First-principles data

According to r2SCAN+U, Sr2MnInO5 (Ima2) has a formation energy from the elements of -2.52 eV/atom.
At the r²SCAN level, CeHfCo6B4 (P6/mmm) (no spin) shows a bulk modulus B0 of 232 GPa.
According to r²SCAN, NiPd3Zn (P4/nmm) has a formation energy from the elements of -0.26 eV/atom.
At the r²SCAN level, Na2Au3TlAs2 (R-3m) shows an atomic volume of 23.6 Å³ per atom.
At the r²SCAN level, CoSn-type RhPb shows an atomic volume of 21.0 Å³ per atom. Measurements on RhPb (P6/mmm) find a volume of 20.61 Å³/atom (diffraction).
According to r²SCAN, FeRuTe4 (P2_1/c) has a theoretical band gap of 0.13 eV.
At the r2SCAN+rVV10 level, Ni5V2O8F4 (P-1) shows a magnetic moment per atom of 0.00 μ_B/atom.
According to r²SCAN, TiRuTe (F-43m) has a formation energy from the elements of -0.69 eV/atom.
At the anisotropic Eliashberg theory in r2SCAN level, Nb2AuC (P6_3/mmc) shows an anisotropic Migdal–Eliashberg critical temperature Tc calculated with r²SCAN of 1.3 K.
According to PBE, ordered Ba0.5Ca0.5F2 (I4_1/amd) has an atomic volume of 17.0 Å³ per atom.
According to r2SCAN+U, Fe2OsO6 (P-31m) has an atomic volume of 10.2 Å³ per atom.
At the r²SCAN level, LaCrC2 (Cc) shows an atomic volume of 14.8 Å³ per atom.
According to r²SCAN, Ta2MnFe3 (P6_3/mmc) has an atomic volume of 13.5 Å³ per atom.
At the PBE level, Cs3InBr6 (P2_1/c) shows a theoretical minimum direct energy gap of 2.79 eV.
At the r2SCAN+rVV10 level, K3Li2Be6F17 (R-3) shows a theoretical band gap of 7.00 eV.
At the r²SCAN level, MgIn2F4 (I4/mmm) shows a formation energy from the elements of -2.60 eV/atom.
At the r²SCAN level, delafossite silver aluminate (R-3m) shows a crystal density of 6.29 g cm⁻³, a signed distance to the hull of all other phases (positive above) of -59 meV atom⁻¹ and a cohesive energy per atom of 5.22 eV/atom.
At the r²SCAN level, Li2UO4 (C2/m) shows an atomic volume of 12.6 Å³ per atom. Experiment gives Li2UO4 (Pnma) a volume of 11.73 Å³/atom (diffraction).
At the r²SCAN level, Ho3Mg3RhGa2 (P-62m) shows a crystal density of 6.94 g cm⁻³, a signed distance to the hull of all other phases (positive above) of 28 meV atom⁻¹ and a Fermi-level density of states of 0.70 per eV per atom.
At the r²SCAN level, Na2RuNbO6 (P2_1/c) shows a magnetic moment per atom of 0.00 μ_B/atom.
At the r2SCAN+rVV10 level, Ga(SO4)F (P1) shows a bulk modulus B0 of 53 GPa.
According to HSE06, Pb2ZnWO6 (lead zinc tungstate) (R-3) has a magnetic moment per atom of 0.00 μ_B/atom.
According to HSEsol, CsKPbCl6 (F-43m) has a theoretical band gap of 2.60 eV.
According to r²SCAN, Sc2Ti2C (P-3m1) (remark: the magnetic order is undecided) has a magnetic moment per atom of 0.00 μ_B/atom.
At the r2SCAN+rVV10 level, CaPt2As (P6_3/mmc) shows a magnetic moment per atom of 0.00 μ_B/atom.
According to an optimally tuned hybrid (PBE-based), CsAgH2 (Fd-3m) has a tuned amount of Fock exchange in the short range of 29.6 % and a quadratic spread of the Wannier function used to tune the functional of 3.33 Å².
At the r2SCAN+U+rVV10 level, Cs3Mn2F9 (C2) shows a crystal density of 4.67 g cm⁻³ and a signed distance to the hull of all other phases (positive above) of 39 meV atom⁻¹.
At the PBE level, NiSe (nickel selenide) (R3m) shows a theoretical band gap of 0.00 eV.
At the r²SCAN level, K3SbO4 (P2/c) shows a reaction energy for loss of solid K2O of 1.50 eV per formula unit.
According to HSE06, LaAuO2(SeO4) (P2/c) has a theoretical minimum direct energy gap of 3.62 eV.
According to r2SCAN+rVV10, Hg3Au2S4 (Pban) has a formation energy from the elements of -0.14 eV/atom.
According to r2SCAN+rVV10, NaIrO3 (R-3) has a theoretical minimum direct energy gap of 0.20 eV.